First-principles data

crystal & space group & case & functional & remark & volume [Å³ per atom] & lab value \\
\hline
ordered PbS$_{0.8}$Te$_{0.2}$ & R$\bar{3}$m & - & LDA & - & 26.4 & - \\
KClF$_{6}$ & R$\bar{3}$ & - & PBEsol & - & 14.7 & - \\
HfV2In4 & I4/mmm & - & HSE03+SOC & - & 19.3 & - \\
CsNbO$_{3}$ (cesium niobium oxide) & P4mm & - & PBEsol & - & 17.6 & CsNbO3 (P21/c): volume 18.67 Å³/atom (diffraction) \\
Ag$_{2}$Ga$_{2}$SSe$_{3}$ & C2 & - & TM & - & 23.1 & - \\
Hg3S2Se & Immm & - & PBEsol & - & 21.1 & - \\
Cu$_{3}$Sc$_{3}$SeS$_{5}$ & P31m & - & SOGGA & doubtful: it relaxed to a cell whose proportions differ from the given one's by over 8% & 19.7 & - \\
Sn2Ge3SeTe4 & R3m & -2.4% biaxial strain in the (11-20) plane & r2SCAN+rVV10 & - & 27.2 & - \\
KLaTi$_{2}$O$_{6}$ (potassium lanthanum titanium oxide) & Imm2 & - & BEEF-vdW & - & 12.4 & - \\
NbMoN & Pmn21 & - & r2SCAN+SOC & - & 12.8 & - \\
intermetallic Ca$_{2}$RhPt$_{3}$ & R$\bar{3}$m & - & AM05 & - & 17.9 & - \\
CaS$_{2}$ (calcium sulfide) & I4/mcm & - & PBEsol & - & 20.2 & - \\